| crystal | symmetry | case | functional | remark | highest zone-center phonon [cm⁻¹] | experimental value |
|---|---|---|---|---|---|---|
| TiNbCo4 | F-43m | - | SevenNet-l3i5 (machine-learned potential) | without LO-TO splitting | 321 | - |
| HgSiBi<sub>2</sub> | P3m1, trigonal | - | MACE-MPA-0 (machine-learned potential) | without LO-TO splitting | 256 | - |
| GeSi<sub>3</sub> | P-4m2, tetragonal | -3% (100) biaxial strain | Tersoff (force field) | without LO-TO splitting | 559 | Si0.75Ge0.25 (diamond-type random alloy, Fd-3m): highest zone-centre phonon = 502 cm⁻¹ (film, 300 K, Raman scattering) |
| rhombohedral GeZnSi2O6 | R3, no. 146 | - | SevenNet-l3i5 (machine-learned potential) | doubtful: it relaxed to a cell whose proportions differ from the given one's by over 8%; without LO-TO splitting | 756 | - |
| LaYAl2O6 | I-42m | - | SevenNet-0 (machine-learned potential) | without LO-TO splitting | 736 | - |
| Ru<sub>3</sub>ZrHfN<sub>5</sub> | Imm2, orthorhombic | - | PET-OMat-S (machine-learned potential) | without LO-TO splitting | 601 | - |
| LiSbO<sub>2</sub> | R-3m, rhombohedral | - | PBE+D3(BJ) | without LO-TO splitting | 417 | - |
| rocksalt VC | - | pressurized to 3 GPa | DFT-PBEsol | without LO-TO splitting | 579 | - |
| ZrSSe | P3m1, trigonal | - | GFN1-xTB (tight binding) | doubtful: it relaxed to a cell whose proportions differ from the given one's by over 8%; without LO-TO splitting | 248 | - |
| Ga6N5P | P3m1 | - | DFT-PBEsol | without LO-TO splitting | 660 | - |
| NiPtTl<sub>4</sub>H<sub>4</sub> | P4/mmm, tetragonal | - | MACE-MPA-0 (machine-learned potential) | without LO-TO splitting | 1894 | - |
| CSi<sub>3</sub> | P-4m2, tetragonal | - | PET-OMAD-S (machine-learned potential) | without LO-TO splitting | 650 | - |